Simulation summary

WC run on LaZn2Ga (space group Pmma) finished: calculated energy band gap = 0.00 eV
HSE run on Fe2Pt3Al (space group Cmmm) finished: calculated energy band gap = 0.00 eV
HSEsol run on Zr6Ga2Al (space group P-62m), (10-10) face, 6.5 Å film finished: calculated energy band gap = 0.00 eV
HSE run on V3Cu (space group Cmmm) finished: calculated energy band gap = 0.00 eV
r2SCAN+SOC run on Zr2ZnN (space group R-3m), (11-20) face, 6.5 Å film finished: calculated energy band gap = 0.00 eV
r2SCAN+SOC run on InB3N4 (space group P3m1), (11-20) face, 5.5 Å film (remark: doubtful: the cells may differ in a second way, such as a distortion that only some of them made, so their differences needn't come from the stated change) finished: calculated energy band gap = 1.25 eV
HSE run on VPd2Au (space group R3m), (11-20) face, 4.1 Å film finished: calculated energy band gap = 0.00 eV
HSE run on HfZrCN (space group I-4m2) finished: calculated energy band gap = 0.00 eV
GGA-PBEsol run on Nb2MoZn (space group P4/mmm), (110) face, 9.2 Å film finished: calculated energy band gap = 0.00 eV
GGA-PBEsol run on TaNb2Mo2Si10 (space group Fmmm) finished: calculated energy band gap = 0.00 eV
GGA-PBEsol run on In2Sn (space group C2/m) finished: calculated energy band gap = 0.00 eV
HLE17 run on Mg6S5Se (space group R3) finished: calculated energy band gap = 4.37 eV
GGA-PBEsol run on IrCo (space group R-3m) finished: calculated energy band gap = 0.00 eV
sX-LDA run on CaY2As2 (space group P4/mbm), (100) face, 7.8 Å film (remark: doubtful: the gap is so narrow that the bands may be crossed or inverted) finished: calculated energy band gap = 0.05 eV
DFT-LDA run on AgNbSeS2 (space group Cmc21) finished: calculated energy band gap = 0.00 eV
r2SCAN+D4 run on LaO2 (space group Amm2), (010) surface, 7.4 Å film finished: calculated energy band gap = 2.18 eV
vdW-DF3-opt2 run on TaMo2S6 (space group Cm) finished: calculated energy band gap = 0.00 eV
HISS run on CsGaSe2 (space group C2/c), (100) face, 10.5 Å film finished: calculated energy band gap = 3.39 eV
HSEsol run on Au6Cu5 (space group Immm) finished: calculated energy band gap = 0.00 eV
HSE06@PBE run on CdCl2-type cadmium bromide, sheet, 1 layer finished: calculated energy band gap = 4.42 eV [expt.: bulk CdBr2 (R-3m): optical gap 4.96 eV (lowest exciton absorption band)]
HSE run on YZr2Ga (space group Cmcm), (110) surface, 12.5 Å film finished: calculated energy band gap = 0.00 eV
HSE03+SOC run on ZrNi2Cu (space group I4/mmm) finished: calculated energy band gap = 0.00 eV
SCAN+rVV10 run on Y2Se2Te (space group Immm), (010) face, 8.4 Å film finished: calculated energy band gap = 1.94 eV
r²SCAN run on ordered Mg1.5Cd1.5La4Ge (space group I4/mmm) finished: calculated energy band gap = 0.00 eV
r2SCAN+SOC run on MgIrP (space group P21/c), (010) face, 5.2 Å film finished: calculated energy band gap = 0.00 eV
GGA-PBEsol run on HgZnO2 (space group R-3m), (11-20) surface, 4.8 Å film finished: calculated energy band gap = 1.29 eV
HISS run on MgRuGa, (110) film, about 14 Å thick, with Sn for the outermost Ga finished: calculated energy band gap = 0.00 eV
HSE run on Sr5MgIn4 (space group P4/mmm), (110) surface, 5.7 Å film finished: calculated energy band gap = 0.00 eV
HSE run on PtAu2 (space group P-3m1), (11-20) face, 5.7 Å film finished: calculated energy band gap = 0.00 eV
HSE12s run on BaCu2P4 (space group Fddd), (010) face, 5.0 Å film finished: calculated energy band gap = 0.41 eV
HSE12s run on YPt2Cu2 (space group I4/mmm) finished: calculated energy band gap = 0.00 eV
r2SCAN+SOC run on Ti2PtCuAl2 (space group P-6m2), (11-20) surface, 8.7 Å film finished: calculated energy band gap = 0.00 eV